First-principles data

Q: What does r2SCAN meta-GGA give for CuLaC2O6 [No. 148]?
A: The theoretical band gap is 1.35 eV.

Q: What does optB88-vdW give for TaMoS4 [P-6m2] (-1% biaxial strain in the (0001) plane)?
A: The DOS near EF (about ±0.2 eV) is 0.392 states/eV per atom.

Q: What does DFT (PBE) give for VMn [No. 221]?
A: The crystal density is 7.425 g/cm3, the average nearest-neighbor distance is 2.487 Å, the a-axis length is 2.872 Å and the mean distance between the manganese site and the 8 closest atoms is 2.487 Å.
When it is measured, a = 2.904 Å (powder, X-ray Debye-Scherrer).

Task: estimate the DFT-LDA result for Ge2As2Te5 [No. 164] (-3.6% biaxial strain in the (0001) plane, other dimensions held).
Answer: theoretical band gap 0.00 eV

Q: What does DFT (PBE) give for LaRuSi [No. 129] (-4.5% biaxial strain in the (001) plane)?
A: The cell volume per atom is 21.2 Å^3/atom.
In experiments on unstrained LaRuSi (P4/nmm), the volume is 20.92 Å³/atom (diffraction).

Task: estimate the HSE06@PBE result for ordered Hf0.25Zr0.75O2 [No. 25].
Answer: theoretical band gap 6.15 eV

Q: What does PBE+D3(BJ) give for ordered MoS0.75Te1.25 [No. 6] (+3% biaxial strain in the (001) plane)?
A: The a-axis length is 5.943 Å, the lattice parameter b is 3.454 Å, the cell parameter along the c axis is 13.34 Å, the crystal density is 6.785 g/cm3, the average nearest-neighbor distance is 2.548 Å and the shortest Mo nearest-neighbour distance is 2.402 Å.

Q: What does DFT (PBEsol) give for AgSbSe2 [No. 123] (-0.75% uniaxial strain along [110])?
A: The DOS near EF (about ±0.2 eV) is 0.280 states/eV per atom, the Fermi velocity averaged over the Fermi surface is 4.382 10⁵ m/s, the strain energy is 0.572 meV atom⁻¹ and the uniaxial tensile stress (negative in compression) is -0.927 GPa.

Q: What does PET-OMAD-S (machine-learned potential) give for MnP-type NiSi [Pnma] (+2% biaxial strain in the (001) plane, other dimensions held)?
A: The strain energy is 12.02 meV atom⁻¹ and the mean in-plane stress σ∥ (positive = tensile) is 7.726 GPa.

Q: What does HSE06@PBE give for SnHfSi2O8 [No. 47]?
A: The theoretical direct gap Eg,dir is 3.643 eV.

Q: What does DFT (PBEsol) give for zinc-blende ZnS [F-43m] (-1.5% biaxial strain in the (001) plane)?
A: The cell volume per atom is 19.0 Å^3/atom.
In experiments on unstrained ZnS (F-43m), the volume is 19.09 Å³/atom (diffraction).

Q: What does DFT (PBEsol) give for a two-dimensional structure of PbZrBr6 (+1.5% biaxial strain in its plane)?
A: The strain energy is 1.212 meV atom⁻¹ and the average in-plane stress (tensile positive) is 0.234 N/m.

Task: estimate the DFT-LDA result for ScB7N8 [Cm].
Answer: theoretical direct gap Eg,dir 0.946 eV

Task: estimate the RPBE result for R8 Si [No. 148] (+1% biaxial strain in the (0001) plane) (remark: without LO-TO splitting).
Answer: highest Γ-point phonon frequency 452 cm^-1
Measurements on unstrained Si (Fd-3m) find a highest zone-centre phonon of 520.9 cm⁻¹ (Raman).

Q: What does PET-OMAD-S (machine-learned potential) give for In2GaP3 [Cm] (-1% biaxial strain in the (001) plane)?
A: The strain energy is 2.126 meV atom⁻¹ and the mean in-plane stress σ∥ (positive = tensile) is -1.455 GPa.

Q: What does DFT (PBEsol) give for spinel MgGa2O4 [No. 227]?
A: The theoretical band gap is 3.33 eV.

Q: What does PBE+D3(BJ) give for SnSSe [No. 8] (-1.2% biaxial strain in the (100) plane)?
A: The largest Sn–ligand distance in the first coordination shell is 2.725 Å and the out-of-plane strain ε⊥ for the (100) orientation is 1.123 %.

Task: estimate the GLLB-SC result for InAl2N3 [P3m1].
Answer: theoretical band gap 2.35 eV

Q: What does rSCAN give for TiRh [No. 129]?
A: The theoretical band gap is 0.00 eV.
Experiment gives TiRh (phase not stated) a band gap of 0 eV (a metal, no gap).

Q: What does SevenNet-l3i5 (machine-learned potential) give for CsInCl4 [R-3m] (remark: doubtful: the cell is unstable against strain in DFT)?
A: The elastic constant C11 is 13.83 GPa, the elastic constant C12 is 41.31 GPa, the elastic constant C13 is 14.89 GPa, the elastic constant C33 is 23.74 GPa and the elastic constant C44 is 11.92 GPa.

Task: estimate the SCAN result for a two-dimensional structure of WTe2 (+0.75% biaxial strain in its plane).
Answer: CBM depth below vacuum 3.75 eV

Task: estimate the PET-MAD-S 1.6 (machine-learned potential) result for V2W3N5 [No. 187].
Answer: formation energy -0.69 eV per atom

Q: What does DFT (PBE) give for ScInN2 [R-3m] (remark: doubtful: it includes the strain energy of another functional's geometry)?
A: The formation energy is -0.77 eV per atom.

Q: What does RPBE give for B2 ScPt?
A: The elastic constant C44 is 50.46 GPa, the Poisson's ratio (Voigt–Reuss–Hill average) is 0.355, the longitudinal sound velocity vl (polycrystalline) is 4.112 km s⁻¹, the isotropic aggregate VS is 1.948 km s⁻¹ and the ΘD (elastic) is 247.2 K.
Experiment gives it a Debye temperature of 227 K (CsCl type, calorimetric, extrapolated to 0 K).